According to rev-vdW-DF2, CaInNH2 [P-6m2, no. 187] (external pressure of 3 GPa) has a lattice constant a of 3.496 Å, a lattice constant c of 8.204 Å, a density of 3.269 g/cm³, a mean distance to the nearest neighbour of 2.163 Å, a shortest distance from Ca to its first shell of neighbours of 2.307 Å and a longest distance from Ca to its first shell of neighbours of 2.307 Å. According to DFT (PBE), yttrium oxyselenide [P-3m1, no. 164] (under uniaxial strain of +2% in the [0001] direction) has a lattice constant a of 3.825 Å, a lattice constant c of 6.972 Å, a density of 5.428 g/cm³, a mean distance to the nearest neighbour of 2.427 Å, a shortest distance from O to its first shell of neighbours of 2.284 Å and a longest distance from O to its first shell of neighbours of 2.323 Å. At the DFT (PBE) level, La2ScFeO6 [P4/mmm, no. 123] (external pressure of 9 GPa) shows a lattice constant a of 3.917 Å, a lattice constant c of 7.743 Å, a density of 6.634 g/cm³, a mean distance to the nearest neighbour of 2.077 Å, a shortest distance from Fe to its first shell of neighbours of 1.853 Å and a longest distance from Fe to its first shell of neighbours of 1.959 Å. At the DFT (PBEsol) level, ordered Ga1.5Al0.5O3 [Cm, no. 8] (external pressure of 9 GPa) shows a lattice constant a of 11.87 Å, a lattice constant b of 2.964 Å, a lattice constant c of 5.717 Å, a density of 5.654 g/cm³, a mean distance to the nearest neighbour of 1.833 Å and a shortest distance from Ga to its first shell of neighbours of 1.812 Å. At the DFT (r2SCAN) level, Li5In4 [P-3m1, no. 164] (under uniaxial strain of +0.8% in the [11-20] direction) shows a lattice constant a of 4.747 Å, a lattice constant c of 8.838 Å, a density of 4.732 g/cm³, a longest distance from In to its first shell of neighbours of 3.509 Å and a mean transverse strain of -0.138 %. At the PBE+U level, CsAlMnO4 [Imm2, no. 44] shows a lattice constant a of 5.607 Å, a lattice constant b of 9.150 Å and a lattice constant c of 10.20 Å. According to DFT (PBEsol), RuPd2Ni3Si3 [Amm2, no. 38] has a lattice constant a of 3.611 Å, a lattice constant b of 9.993 Å, a lattice constant c of 6.067 Å, a density of 8.711 g/cm³ and a mean distance to the nearest neighbour of 2.320 Å. According to DFT (PBE), ordered Hf0.375Zr0.375Ti0.25O2 [C2, no. 5] (under biaxial strain of +0.5% in the (010) plane) has a lattice constant a of 11.57 Å, a lattice constant b of 5.054 Å, a lattice constant c of 10.16 Å, a density of 7.112 g/cm³, a mean distance to the nearest neighbour of 1.984 Å and a shortest distance from Ti to its first shell of neighbours of 1.844 Å. At the DFT (PBEsol) level, BaCdAsF [P4/nmm] (+3% uniaxial strain along [001]) shows a lattice constant a of 4.346 Å, a lattice constant c of 9.693 Å, a density of 6.234 g/cm³, a mean distance to the nearest neighbour of 2.705 Å, a shortest distance from Ba to its first shell of neighbours of 2.640 Å and a longest distance from Ba to its first shell of neighbours of 2.640 Å. Experiment gives unstrained BaCdAsF (P4/nmm) a = 4.401 Å (powder). According to DFT (PBE), PbTiO2S [P4mm, no. 99] (external pressure of 5 GPa) has a lattice constant a of 3.814 Å, a lattice constant c of 5.576 Å, a density of 6.532 g/cm³, a mean distance to the nearest neighbour of 2.138 Å, a shortest distance from Pb to its first shell of neighbours of 2.557 Å and a longest distance from Pb to its first shell of neighbours of 2.557 Å. At the DFT (PBEsol) level, ordered In0.8Ga0.2P0.6Sb0.4 [R3m, no. 160] (under biaxial strain of -4.5% in the (11-20) plane) shows a lattice constant a of 4.173 Å, a lattice constant c of 50.50 Å, a density of 5.437 g/cm³, a mean distance to the nearest neighbour of 2.515 Å, a shortest distance from In to its first shell of neighbours of 2.479 Å and a longest distance from In to its first shell of neighbours of 2.741 Å. According to DFT (LDA), RePt9 [P-6m2, no. 187] (external pressure of 3 GPa) has a lattice constant a of 2.720 Å, a lattice constant c of 22.73 Å, a density of 22.14 g/cm³, a mean distance to the nearest neighbour of 2.698 Å, a shortest distance from Pt to its first shell of neighbours of 2.645 Å and a longest distance from Pt to its first shell of neighbours of 2.800 Å. According to DFT (PBEsol), Mg2AsI [R3m] (+3% biaxial strain in the (0001) plane) has a lattice constant a of 4.552 Å, a lattice constant c of 21.69 Å, a density of 3.205 g/cm³, a mean distance to the nearest neighbour of 2.638 Å, a shortest distance from I to its first shell of neighbours of 2.973 Å and a longest distance from I to its first shell of neighbours of 3.256 Å. According to DFT (PBEsol), aluminum oxide [R3m, no. 160] (under uniaxial strain of -1.2% in the [0001] direction) has a lattice constant a of 3.019 Å, a lattice constant c of 17.08 Å, a density of 3.767 g/cm³, a mean distance to the nearest neighbour of 1.857 Å, a shortest distance from Al to its first shell of neighbours of 1.743 Å and a longest distance from Al to its first shell of neighbours of 1.987 Å. Experimentally, unstrained Al2O3 (hexagonal-rhombohedral, R-3c) has a density of 3.99 g/cm³ (ceramic). At the DFT (PBEsol) level, ZrTaNbVC4 [R3m, no. 160] shows a lattice constant a of 3.133 Å, a lattice constant c of 30.56 Å, a density of 8.900 g/cm³, a mean distance to the nearest neighbour of 2.190 Å, a shortest distance from Zr to its first shell of neighbours of 2.278 Å and a longest distance from Zr to its first shell of neighbours of 2.297 Å. At the DFT (r2SCAN) level, Hf5ZrN6 [P2/m, no. 10] (under uniaxial strain of +0.5% in the [010] direction) shows a lattice constant a of 5.545 Å, a lattice constant b of 3.210 Å, a lattice constant c of 7.827 Å, a density of 12.73 g/cm³, a mean distance to the nearest neighbour of 2.243 Å and a shortest distance from N to its first shell of neighbours of 2.221 Å. According to DFT (r2SCAN), NbWCo4 [P-6m2] has a lattice constant a of 4.676 Å, a lattice constant c of 7.638 Å, a density of 11.77 g/cm³, a mean distance to the nearest neighbour of 2.455 Å, a shortest distance from W to its first shell of neighbours of 2.683 Å and a longest distance from W to its first shell of neighbours of 2.895 Å. According to DFT (PBEsol), GaAlP2 [R3m] (-3.6% biaxial strain in the (0001) plane) has a lattice constant a of 3.718 Å, a lattice constant c of 38.52 Å, a density of 3.428 g/cm³, a mean distance to the nearest neighbour of 2.312 Å, a shortest distance from Ga to its first shell of neighbours of 2.306 Å and a longest distance from Ga to its first shell of neighbours of 2.346 Å. At the DFT (PBE) level, triclinic Mn4Al11 (under biaxial strain of +1.2% in the (100) plane) shows a lattice constant a of 4.998 Å, a lattice constant b of 5.105 Å, a lattice constant c of 8.874 Å, a density of 4.003 g/cm³, a mean distance to the nearest neighbour of 2.464 Å and a shortest distance from Al to its first shell of neighbours of 2.380 Å. Experiment gives Mn4Al11 (P-1) a = 5.088, b = 8.844, c = 5.056 Å (single crystal, 295 K, single-crystal XRD, on the paper's own axes). According to PBE+D3(BJ), SnPtS2Se2 [P3m1, no. 156] has a lattice constant a of 3.695 Å, a lattice constant c of 22.02 Å, a density of 6.836 g/cm³ and a mean distance to the nearest neighbour of 2.540 Å. According to PBE+D3(BJ), antimony triselenide [Pnma, no. 62] (under biaxial strain of +0.75% in the (100) plane) has a lattice constant a of 11.60 Å, a lattice constant b of 4.019 Å, a lattice constant c of 11.40 Å, a density of 6.007 g/cm³, a mean distance to the nearest neighbour of 2.690 Å and a shortest distance from Sb to its first shell of neighbours of 2.637 Å. When Sb2Se3 (Pnma) is measured, a = 11.68 Å (300 K, on the paper's own axes). When unstrained Sb2Se3 (Pnma) is measured, the density is 5.848 g/cm³. According to PBE+U, Gd2Fe17B3 [R-3m] has a lattice constant a of 8.744 Å and a lattice constant c of 12.50 Å. According to DFT (PBEsol), Ba3B6Ge2O16 [P-1] (-2% biaxial strain in the (001) plane) has a lattice constant a of 4.995 Å, a lattice constant b of 7.492 Å, a lattice constant c of 8.704 Å, a density of 4.692 g/cm³, a mean distance to the nearest neighbour of 1.593 Å and a shortest distance from O to its first shell of neighbours of 1.337 Å. At the DFT (PBE) level, ZrRuC [P-62m, no. 189] shows a lattice constant a of 6.317 Å, a lattice constant c of 3.303 Å, a density of 8.918 g/cm³ and a mean distance to the nearest neighbour of 2.381 Å.